crystal	symmetry	system	theory	result	experiment
wurtzite ZnO	P63mc	Cu substituting for Zn, 1 in 18	DFT-PBEsol	a-axis length 3.231 Å; c 5.238 Å; mean distance between the dopant and its 4 nearest neighbours 1.981 Å; per-atom volume change ΔV/V$_0$ -0.185 %	-
InAs	Imm2	(110) biaxial strain, ε$_∥$ = +2.25%	DFT-PBE	a-axis length 4.316 Å; unit-cell parameter b 4.463 Å; c 6.312 Å	-
In$_3$GaSe$_4$	P2$_1$/m	-	PBE+D3(BJ)	a-axis length 6.879 Å; unit-cell parameter b 3.959 Å; c 16.57 Å; calculated density 5.373 g/cm^3; average distance from each atom to its closest neighbor 2.588 Å; conventional-cell β 90.11 deg	-
Sn$_4$S$_5$Se$_3$	-	free-standing 2D crystal	DFT-PBE	a-axis length 3.760 Å; unit-cell parameter b 13.00 Å; average distance from each atom to its closest neighbor 2.629 Å; thickness d from the bottommost to the topmost atom 3.314 Å; average distance from Se to its 3 nearest neighbors 2.718 Å	-
Nb2WCN2	P3m1	-	DFT-PBE	a-axis length 2.948 Å; c 8.640 Å; calculated density 10.46 g/cm^3; average distance from each atom to its closest neighbor 2.205 Å; shortest nearest-neighbor distance 2.171 Å	-
Sc$_6$NiTe$_2$	P31m	Br$_{\mathrm{Te}}$ defect, 1-in-6 replacement	DFT-PBEsol	a-axis length 7.688 Å; c 3.643 Å; mean distance between the dopant and its 9 nearest neighbours 2.981 Å; per-atom volume change ΔV/V$_0$ -0.990 %	-
Ga$_3$AlAs$_3$Sb	Amm2	Hg$_{\mathrm{Al}}$ defect, 1-in-4 replacement	DFT-r2SCAN	a-axis length 4.065 Å; unit-cell parameter b 8.236 Å; c 11.72 Å; mean distance between the dopant and its 4 nearest neighbours 2.641 Å; per-atom volume change ΔV/V$_0$ 1.060 %	-
FeNiB$_2$	Amm2	-	DFT-PBEsol	a-axis length 2.988 Å; unit-cell parameter b 2.856 Å; c 7.266 Å; calculated density 7.292 g/cm^3; average distance from each atom to its closest neighbor 1.950 Å; shortest nearest-neighbor distance 1.821 Å	-
BaRhAgAs$_2$	I$\bar{4}$m2	-	DFT-PBE	a-axis length 4.424 Å; c 11.70 Å; calculated density 7.219 g/cm^3; average distance from each atom to its closest neighbor 2.767 Å; shortest nearest-neighbor distance 2.580 Å	-
PbSnS$_2$	R$\bar{3}$m	-	DFT-PBEsol	a-axis length 4.116 Å; c 20.17 Å; calculated density 6.565 g/cm^3; average distance from each atom to its closest neighbor 2.894 Å; shortest nearest-neighbor distance 2.877 Å	PbSnS2 (teallite, Pnma): density 6.501 g/cm³
TiTaAl4	Amm2	-	DFT-PBEsol	a-axis length 3.973 Å; unit-cell parameter b 3.895 Å; c 12.15 Å	-
MgCu2-type ZrW$_2$	-	-	DFT-PBEsol	a-axis length 7.583 Å	a = 7.621 Å (C15)
ZrWC$_2$	R$\bar{3}$m	-	DFT-PBEsol	a-axis length 3.169 Å; c 15.57 Å	-
HfZrN$_2$	Pmmn	-	DFT-PBEsol	a-axis length 3.143 Å; unit-cell parameter b 5.415 Å; c 5.448 Å; calculated density 10.67 g/cm^3; average distance from each atom to its closest neighbor 2.251 Å; shortest nearest-neighbor distance 2.241 Å	-
FeSb$_2$	-	(010) thin film, ≈13-Å-thick layer	DFT-PBE	a-axis length 3.313 Å; unit-cell parameter b 5.752 Å; average distance from each atom to its closest neighbor 2.564 Å; thickness d from the bottommost to the topmost atom 11.83 Å	-
WMoO6	P4cc	Ta substituting for W, 1 in 4	DFT-PBEsol	a-axis length 5.325 Å; c 7.933 Å; mean distance between the dopant and its 5 nearest neighbours 1.931 Å; per-atom volume change ΔV/V$_0$ 4.771 %	-
Au$_2$In$_3$Sn	R3m	-	DFT-PBEsol	a-axis length 4.648 Å; c 22.77 Å	-
zinc-blende AlAs	F-43m	-	DFT-r2SCAN	a-axis length 5.676 Å	a = 5.66 Å (zincblende, 291 K)
PdSn$_4$	Ccce	-	DFT-PBE	a-axis length 6.544 Å; unit-cell parameter b 11.68 Å; c 6.536 Å; calculated density 7.730 g/cm^3; average distance from each atom to its closest neighbor 2.828 Å; shortest nearest-neighbor distance 2.828 Å	a = 6.441 Å (298 K, Bond X-ray diffractometry, on the paper's own axes)
Rh$_3$Si$_2$	P$\bar{3}$m1	-	DFT-PBEsol	a-axis length 3.958 Å; c 5.039 Å; calculated density 8.865 g/cm^3; average distance from each atom to its closest neighbor 2.399 Å; shortest nearest-neighbor distance 2.375 Å	-
In$_2$AlP$_2$As	P3m1	-	DFT-PBE	a-axis length 4.161 Å; c 10.18 Å; calculated density 4.282 g/cm^3; average distance from each atom to its closest neighbor 2.493 Å; shortest nearest-neighbor distance 2.374 Å	-
TaW$_2$C$_3$	P$\bar{6}$m2	-	DFT-PBEsol	a-axis length 2.934 Å; c 8.529 Å; calculated density 15.27 g/cm^3; average distance from each atom to its closest neighbor 2.194 Å; shortest nearest-neighbor distance 2.175 Å	-
InAlP$_2$	P3m1	-	DFT-PBEsol	a-axis length 3.999 Å; c 6.585 Å; calculated density 3.710 g/cm^3; average distance from each atom to its closest neighbor 2.412 Å; shortest nearest-neighbor distance 2.365 Å	-
Co$_3$GaSnS$_2$	R$\bar{3}$m	Pb$_{\mathrm{Ga}}$ defect, 1-in-4 replacement	DFT-PBEsol	a-axis length 5.230 Å; c 12.88 Å; mean distance between the dopant and its 6 nearest neighbours 2.727 Å; per-atom volume change ΔV/V$_0$ 2.207 %	-
GaTe	-	free-standing 2D crystal	DFT-PBE	a-axis length 4.127 Å; thickness d from the bottommost to the topmost atom 5.026 Å	-
TlInSe$_2$	I4/mcm	-	DFT (LDA)	a-axis length 7.842 Å; c 6.711 Å; calculated density 7.680 g/cm^3; average distance from each atom to its closest neighbor 2.780 Å; shortest nearest-neighbor distance 2.595 Å	a = 8.064, c = 6.833 Å (diffraction), density 7.18 g/cm³ (tetragonal, single crystal, 293 K)
WGeSi	I4mm	In substituting for Si, 11.1% In	DFT-r2SCAN	a-axis length 3.288 Å; c 8.086 Å; mean distance between the dopant and its 10 nearest neighbours 2.748 Å; per-atom volume change ΔV/V$_0$ 2.411 %	-
HgZnSeTe	R3m	-	DFT-PBEsol	a-axis length 4.321 Å; c 21.05 Å	-
Ge9Si	R3m	-	DFT-PBEsol	a-axis length 3.996 Å; c 48.80 Å	-
Nb$_6$AlAs	Pm$\bar{3}$	Ge$_{\mathrm{As}}$ defect, 1-in-4 replacement	DFT-PBEsol	a-axis length 5.113 Å; mean distance between the dopant and its 12 nearest neighbours 2.858 Å; per-atom volume change ΔV/V$_0$ 0.132 %	-
TiPt$_2$S$_2$Se$_4$	Cm	-	r2SCAN+D3(BJ)	a-axis length 13.24 Å; unit-cell parameter b 3.604 Å; c 8.180 Å; calculated density 7.207 g/cm^3; average distance from each atom to its closest neighbor 2.438 Å; conventional-cell β 105.0 deg	-
rocksalt RbBr	Fm$\bar{3}$m	-	DFT-r2SCAN	a-axis length 6.927 Å	a = 6.85 Å (rock-salt, 298 K)